strontium thiocyanate [#15] by DFT (r2SCAN) => formation enthalpy -0.6 eV atom⁻¹
Er2Pt [#62] by DFT (r2SCAN) => formation enthalpy -1.1 eV atom⁻¹
tetragonal zirconium dihydride by r2SCAN+rVV10 => formation enthalpy -0.7 eV atom⁻¹; vs experiment: formation enthalpy = -169 kJ/mol (single crystal, 298 K)
Pa3Te [#221] by DFT (PBE) => formation enthalpy -0.4 eV atom⁻¹
Sc3Pd [Pnma] by DFT (r2SCAN) => formation enthalpy -0.5 eV atom⁻¹
Ge2RuTh [#11] by DFT (r2SCAN) => formation enthalpy -0.7 eV atom⁻¹
Ca2Se3Sn [#44] by DFT (r2SCAN) => formation enthalpy -1.7 eV atom⁻¹
AcPd2Pb [Fm-3m] by r2SCAN+rVV10 => formation enthalpy -0.6 eV atom⁻¹
InLaPt [#189] by DFT (r2SCAN) => formation enthalpy -1.1 eV atom⁻¹
Be4LaN4Na [#125] by DFT (r2SCAN) => formation enthalpy -1.2 eV atom⁻¹
AsBaCa [#139] by r2SCAN+rVV10 => formation enthalpy -1.2 eV atom⁻¹
CuSnZr [#62] by DFT (r2SCAN) => formation enthalpy -0.4 eV atom⁻¹
La2N5Th3 [#139] by r2SCAN+rVV10 => formation enthalpy -1.7 eV atom⁻¹
CsF3Tl2 [#11] by r2SCAN+rVV10 => formation enthalpy -2.2 eV atom⁻¹
zinc aluminate spinel by r2SCAN+rVV10 => formation enthalpy -2.9 eV atom⁻¹; vs experiment: formation enthalpy = -2071 kJ/mol, or -3.0668 eV/atom (298 K)
Bi4Cl7O4Tl [#9] by HSE06+D3 => formation enthalpy -1.2 eV atom⁻¹
La2Na3Th [#164] by BEEF-vdW => formation enthalpy 0.0 eV atom⁻¹
monoclinic europium oxyhydroxide by DFT (r2SCAN) => formation enthalpy -2.4 eV atom⁻¹
RhTeBr [P-3m1] by vdW-DF-cx => formation enthalpy -0.4 eV atom⁻¹
HeZr6Al2 [Fm-3m], no spin by DFT (r2SCAN) => formation enthalpy 0.1 eV atom⁻¹
tungsten trioxide [#157] by DFT (r2SCAN) => formation enthalpy -2.3 eV atom⁻¹; vs experiment: WO3 (P21/c): formation enthalpy = -842.9 kJ/mol, or -2.184 eV/atom
Ta2NbC3 [P63/mmc] by DFT (r2SCAN) => formation enthalpy -0.6 eV atom⁻¹
A-type praseodymium(III) oxide by DFT (r2SCAN) => formation enthalpy -3.5 eV atom⁻¹; vs experiment: formation enthalpy = -1820 kJ/mol, or -3.78 eV/atom (A-type hexagonal, 298 K)
Ac3InIr [#221] by r2SCAN+rVV10 => formation enthalpy -0.5 eV atom⁻¹
CoGa5Ti [#123] by DFT (r2SCAN) => formation enthalpy -0.3 eV atom⁻¹
anosovite-type tantalum(V) nitride by DFT (r2SCAN) => formation enthalpy -1.3 eV atom⁻¹; vs experiment: formation enthalpy = -849.8 kJ/mol, or -1.101 eV/atom (powder, high-temperature oxide melt drop solution calorimetry)
MgNi4Y4 [#71] by DFT (r2SCAN) => formation enthalpy -0.3 eV atom⁻¹
AcGaGe [P-6m2] by DFT (r2SCAN) => formation enthalpy -0.8 eV atom⁻¹
cristobalite-type boron arsenate [#82] by DFT (r2SCAN) => formation enthalpy -1.8 eV atom⁻¹
Au3NbSe4 [#215] by r2SCAN+rVV10 => formation enthalpy -0.3 eV atom⁻¹
RhAsO4 [I41md] by r2SCAN+rVV10 => formation enthalpy -1.2 eV atom⁻¹
AsGeNp [#11] by DFT (r2SCAN) => formation enthalpy -0.8 eV atom⁻¹